monoclinic NaAlSe₂ (C2/c, No. 15), +1.6% biaxial strain in the (001) plane; PET-OMat-S+D3(BJ) (machine-learned potential) (remark: doubtful: it relaxed to a cell whose proportions differ from the given one's by over 8%); average volume per atom 23.7 Å³/atom
tetragonal PtB (P4/nmm, No. 129); rSCAN; average volume per atom 11.7 Å³/atom [experiment: PtB (P63/mmc): volume = 9.91 Å³/atom (diffraction)]